{"compound": "BaPd2Al9", "space_group": "P6/mmm", "system": "Pt substituting for Pd, 1 in 4", "method": "BLYP", "remark": "doubtful: it includes the strain energy of another functional's geometry", "substitution energy [eV]": -0.81}
{"compound": "Li₃NbO₄ (lithium orthoniobate)", "space_group": "I4̄3m, #217", "system": "Ge incorporated on the Nb sublattice (Ge_Nb), on 1 of 4 sublattice sites", "method": "r2SCAN meta-GGA", "substitution energy [eV]": 6.65}
{"compound": "Nb₂Au₃", "space_group": "I4/mmm, #139", "method": "DFT (PBEsol)", "lowest optical phonon at the zone centre (negative if imaginary) [cm⁻¹]": 62.06}
{"compound": "Zr₈Cu₂FeNi", "space_group": "P422, #89", "method": "OFR2", "remark": "doubtful: it includes the strain energy of another functional's geometry", "formation energy [eV per atom]": -0.15}
{"compound": "LiAuH₂ (112̄0) surface", "space_group": "R3̄m, #166", "system": "slab thickness = 14.1 Å", "method": "HSE12", "remark": "doubtful: the k-points may have missed a band edge, or a crossing of bands", "electron affinity [eV]": 3.63}
{"compound": "Pt₅GaP", "space_group": "P4/mmm, #123", "system": "neutral Ga vacancy (V_Ga), vs. pure elements, 28 atoms/cell", "method": "DFT (PBEsol)", "formation energy [eV]": 2.64}
{"compound": "Ga8Te3Se5", "space_group": "P3m1", "method": "r2SCAN+D3(BJ)", "formation energy [eV per atom]": -0.55}
{"compound": "RuAl6Si2", "space_group": "P31m", "system": "neutral Al-on-Si antisite, 27-atom cell", "method": "OFR2", "density of states within about 0.4 eV of the Fermi level [states/eV per atom]": 0.319}
{"compound": "SrAl₄O₇ (strontium dialuminate)", "space_group": "C2/c, #15", "system": "Mn incorporated on the Al sublattice (Mn_Al) (site 1 of 2), on 1 of 8 sublattice sites", "method": "r2SCAN meta-GGA", "calculated widest gap near the Fermi level [eV]": 1.484, "calculated gap between filled and empty levels [eV]": 1.484, "measured": "SrAl4O7 (C2/c): optical gap 5.11 eV (powder, doped with 15% Dy3+, combustion synthesis, UV absorption)"}
{"compound": "Sr₅IrSnN₂", "space_group": "P4/mmm, #123", "method": "r2SCAN meta-GGA", "remark": "not the ground state", "spin polarisation near the Fermi level [%]": 2.08, "largest spin moment on one atom [μB]": 0.794}
{"compound": "Sr₂CeO₄ (distrontium cerate)", "space_group": "Pbam, #55", "method": "sX-LDA", "calculated smallest direct gap [eV]": 4.805}
{"compound": "VCuAl", "space_group": "I4mm, #107", "system": "neutral vanadium-on-Al antisite, 27-atom supercell", "method": "PBEsol+DMFT", "largest lasting moment of a d shell in the paramagnet [μB]": 0.648, "largest instantaneous moment of a d shell [μB]": 1.981}
{"compound": "Au7Al3", "space_group": "P63mc", "system": "Cd substituting for Al, 1 in 12", "method": "optPBE-vdW", "density of states within about 0.4 eV of the Fermi level [states/eV per atom]": 0.285}
{"compound": "Ir₃Ni (1 1 0) surface", "space_group": "P4/mmm, #123", "system": "slab thickness = 3.8 Å", "method": "DFT (PBEsol)", "surface energy [J/m²]": 3.18}
{"compound": "chalcopyrite ZnSiP2", "space_group": "I-42d", "system": "Sc substituting for Zn, 1 in 8", "method": "HSE06 hybrid DFT", "remark": "doubtful: the moment doesn't fit the electron count, so bands are partly filled on this k-mesh", "calculated widest gap near the Fermi level [eV]": 1.588, "calculated gap between filled and empty levels [eV]": 0.000, "net spin moment of the cell [μB]": 0.747, "largest spin moment on one atom [μB]": 0.294, "measured": "ZnSiP2 (chalcopyrite, I-42d): band gap 2.1 eV (earlier experiments on single crystals)"}
{"compound": "Ta8Rh", "space_group": "I4/mmm", "system": "(110) surface, 13.6 Å film", "method": "HSEsol", "calculated band gap [eV]": 0.00}